Ba2La4SO7 (R3m, No. 160) by PBEsol+D3 (remark: doubtful: it includes the strain energy of another functional's geometry) → ΔHf -3.14 eV/atom
Ca2Ga3Si (Cm) by DFT-PBEsol → electronic DOS in a window of about ±0.2 eV centered on the Fermi energy 0.403 states/eV per atom, Hill shear modulus 32.47 GPa, polycrystalline Young's modulus (Hill) 81.77 GPa, direction-averaged Drude plasma frequency 3.846 eV, orientation-averaged ρλ product 18.67 10⁻¹⁶ Ω m², Hill-averaged Poisson ratio 0.259
Ti2TaNbC4 (P2/m, No. 10) by vdW-DF2 → V/N 11.4 Å3/atom
Cd2SePo (I-42d, No. 122) by DFT-PBEsol → bulk modulus 43 GPa
Li3Rh6SiGe2 (Immm, No. 71) by DFT-r2SCAN → V/N 12.3 Å3/atom
Ga5AlP4As2 (P3m1) by MACE-MPA-0 (machine-learned potential) → ΔHf -0.26 eV/atom
AuScTe2 (I-42d, No. 122) by SOGGA → hole conductivity effective mass (directional harmonic mean) 1.048 m_0
SnTiO3 (P21/m, No. 11), +2.4% (010) biaxial strain by r2SCAN+rVV10 (remark: without LO-TO splitting) → ω_max(Γ) 795 cm^-1 [experiment: unstrained SnTiO3 (R-3): highest zone-centre phonon = 706 cm⁻¹ (powder, 300 K, Raman)]
HgAl2 (Fm-3m, No. 225), at the lattice parameters of AuAl2 by DFT-PBEsol (remark: without LO-TO splitting) → ω_max(Γ) 283 cm^-1
WZrSi2 (Imm2, No. 44) by SevenNet-l3i5 (machine-learned potential) → ΔHf -0.32 eV/atom
15R-ZnS (R3m, No. 160) by HISS+SOC → theoretical bandgap 3.95 eV [experiment: ZnS (phase not stated): band gap = 3.68 eV (300 K, direct)]
Mg2AgInSe4 (I-42m, No. 121), +1.5% (100) biaxial strain by PET-OMat-S (machine-learned potential) (remark: without LO-TO splitting) → ω_max(Γ) 264 cm^-1
Sc3AsS2Se4 (Cm, No. 8), uniaxial [010] strain of +1.5% by HSE03 → theoretical bandgap 1.32 eV
InAl2NP2 (I-4m2, No. 119) by DFT-PBEsol → bulk modulus 98 GPa
Cd5STe4 (I-4m2) by Stillinger-Weber (force field) → V/N 32.0 Å3/atom
V3MoSi2 (Cmmm, No. 65), at the lattice parameters of Ti3MoSi2 by PET-OMAD-S (machine-learned potential) → softest optical mode frequency at q = 0 (negative if unstable) 129.2 cm^-1
CsK3Au2P2 (Pm, No. 6) by DFT-PBEsol → softest optical mode frequency at q = 0 (negative if unstable) 39.69 cm^-1
Ir4As4TeSe3 (R3, No. 146) by DFT-r2SCAN (remark: without LO-TO splitting) → ω_max(Γ) 274 cm^-1
MgTaAu2 (Pmmm, No. 47), at the lattice parameters of MgTaIr2 by DFT-r2SCAN → electronic DOS in a window of about ±0.2 eV centered on the Fermi energy 0.594 states/eV per atom, mean Fermi velocity ⟨vF⟩ 5.078 10⁵ m/s
Mo2GaC MAX phase (P63/mmc), +1% uniaxial strain along [1-100] by DFT-HSE06 → V/N 13.1 Å3/atom
Ti3C2Si (P63/mmc, No. 194) by vdW-DF2 → electronic DOS in a window of about ±0.4 eV centered on the Fermi energy 0.358 states/eV per atom
Ti3NbAl2 (P-3m1, No. 164) by DFT-PBEsol → electronic DOS in a window of about ±0.2 eV centered on the Fermi energy 0.988 states/eV per atom
Pd4AuSn (C2/m, No. 12) by DFT-PBEsol → theoretical bandgap 0.00 eV
KInCl4 (I41/a, No. 88) by DFT-r2SCAN → average ε∞ 2.618, long-wavelength index of refraction (isotropic average) 1.618, birefringence (ne − no) -0.006
LaBiAl2O6 (I4mm, No. 107) by DFT-r2SCAN → ω_max(Γ) of the simulation cell 780.6 cm^-1
ScSbSe3 (P21/m), -1% uniaxial strain along [100] by r2SCAN+D3(BJ) → V/N 26.1 Å3/atom
Al3B3As4Sb2 (P3m1, No. 156) by SevenNet-l3i5+D3(BJ) (machine-learned potential) → Hill shear modulus 32.66 GPa, polycrystalline Young's modulus (Hill) 85.41 GPa, elastic stiffness c11 111.2 GPa, elastic stiffness c12 39.28 GPa, elastic stiffness c13 53.84 GPa, elastic stiffness c33 167.9 GPa
LiCaRuGa3 (R3m, No. 160), -0.75% (0001) biaxial strain by HISS+SOC → electronic DOS in a window of about ±0.2 eV centered on the Fermi energy 0.374 states/eV per atom, E_strain 0.899 meV per atom, mean in-plane stress (negative in compression) -1.167 GPa
Ga2AlAs3 (C2221, No. 20) by PET-OMat-S (machine-learned potential) → ΔHf -0.38 eV/atom
CsMg2Cd2Bi3 (P4mm, No. 99) by PET-OMat-S (machine-learned potential) → softest optical mode frequency at q = 0 (negative if unstable) 15.35 cm^-1
WVS3Se (P3m1), +0.5% biaxial strain in the (0001) plane by rVV10 → V/N 19.1 Å3/atom
Sr3ZnO (Pm-3m) by MACE-MPA-0 (machine-learned potential) → ΔHf -1.14 eV/atom